{"formula": "RuIrCo", "sg": "P3m1", "xc": "optB88-vdW", "magnetic moment per atom [Bohr magnetons per atom]": 0.5}
{"formula": "PtS2O6F2", "sg": "P-3", "xc": "r2SCAN+rVV10", "a-axis lattice constant [Å]": 4.974, "c [Å]": 6.893, "D_calc [g cm⁻³]": 4.421, "avg. NN distance rNN [Å]": 1.542}
{"formula": "Ge2SiN4", "sg": "I-42d", "case": "+1% uniaxial strain along [001]", "xc": "evGW0@PBEsol", "lowest photon energy hν with α ≥ 10 μm⁻¹ [eV]": 5.987, "reflectance at 589 nm [%]": 12.91, "n at 589 nm": 2.122, "extinction coefficient k at 589 nm": 0.000, "n at 193 nm": 2.595, "extinction coefficient k at 193 nm": 0.223}
{"formula": "MnCoGe", "sg": "P6_3/mmc", "xc": "LDA", "magnetic moment per atom [Bohr magnetons per atom]": 0.9, "observed": "saturation moment per atom 0.92 μB (Ni2In type, approximate)"}
{"formula": "Ti2InN", "sg": "P6_3/mmc", "xc": "r²SCAN", "DOS within ~0.2 eV of EF [states/eV per atom]": 0.533}
{"formula": "TiAlCu3", "sg": "R-3m", "case": "R-3m order with 57% unlike pairs", "xc": "SevenNet-0 (machine-learned potential)", "G_Hill [GPa]": 20.05, "aggregate Young's modulus Y (VRH) [GPa]": 57.46, "highest Γ-point phonon frequency of the simulation cell [cm⁻¹]": 294.2, "νH": 0.433, "longitudinal wave velocity of the polycrystalline aggregate [km/s]": 5.039, "polycrystalline shear wave velocity [km/s]": 1.737}
{"formula": "AgSnTlS3", "sg": "Cmcm", "xc": "r²SCAN", "cell volume per atom [A^3/atom]": 24}
{"formula": "Mg3Nb6O11", "sg": "P-3m1", "xc": "r²SCAN", "cell volume per atom [A^3/atom]": 12, "observed": "volume 11.80 Å³/atom (diffraction)"}
{"formula": "Mg3LaZr2", "sg": "P4/mmm", "xc": "revTPSS", "remark": "doubtful: it includes the strain energy of another functional's geometry", "E_form [eV per atom]": 0.1}
{"formula": "Sc3PtNi2", "sg": "P4/mmm", "xc": "HSE06", "cell volume per atom [A^3/atom]": 16}
{"formula": "Pt3TiTeSe7", "sg": "Cm", "case": "+1.6% biaxial strain in the (001) plane", "xc": "rev-vdW-DF2", "cell volume per atom [A^3/atom]": 23}
{"formula": "Mg2SnTe3", "sg": "P-3m1", "xc": "MACE-MPA-0 (machine-learned potential)", "remark": "without LO-TO splitting", "highest optical phonon frequency at Γ [cm⁻¹]": 230}
{"formula": "ZnPbSn2O6", "sg": "R3", "xc": "PBEsol", "E_form [eV per atom]": -1.5}
{"formula": "C6H12", "sg": "P2_1/c", "xc": "DD-RSH-CAM", "computed bandgap [eV]": 10.7}
{"formula": "ordered Ag2Sn0.5Si0.5STe2", "sg": "Cm", "case": "+3.6% uniaxial strain along [010]", "xc": "r²SCAN", "elastic strain energy [meV/atom]": 3.086, "uniaxial stress (tension positive) [GPa]": 0.949}
{"formula": "Zr6AlCrO2", "sg": "Amm2", "case": "at 4 GPa", "xc": "HSE06", "cell volume per atom [A^3/atom]": 16}
{"formula": "Mo4AlGeC2", "sg": "P-6m2", "case": "-1.2% biaxial strain in the (10-10) plane", "xc": "HSEsol", "computed bandgap [eV]": 0.0}
{"formula": "Nb2MoPt", "sg": "P4/mmm", "xc": "RPA@r2SCAN", "E_form [eV per atom]": -0.3}
{"formula": "Zr2RuGe2", "sg": "P4/mbm", "case": "-1% uniaxial strain along [110]", "xc": "r2SCAN+SOC", "cell volume per atom [A^3/atom]": 17}
{"formula": "AlOCl", "case": "ultrathin sheet, on the lattice of VOCl", "xc": "PBEsol", "computed minimum direct band gap [eV]": 5.584}
{"formula": "C16H15", "sg": "P-1", "xc": "r2SCAN+D4", "remark": "doubtful: the cell isn't fully relaxed; without LO-TO splitting", "highest optical phonon frequency at Γ [cm⁻¹]": 3168}
{"formula": "PbZn4S2Te3", "sg": "Cm", "xc": "LAK", "remark": "doubtful: it includes the strain energy of another functional's geometry", "E_form [eV per atom]": -0.7}
{"formula": "Ta2Se5", "sg": "Pmmn", "case": "-1% biaxial strain in the (001) plane", "xc": "GLLB-SC", "computed minimum direct band gap [eV]": 1.406}
{"formula": "C34H54Te2", "sg": "P-1", "xc": "HISS", "computed bandgap [eV]": 3.0}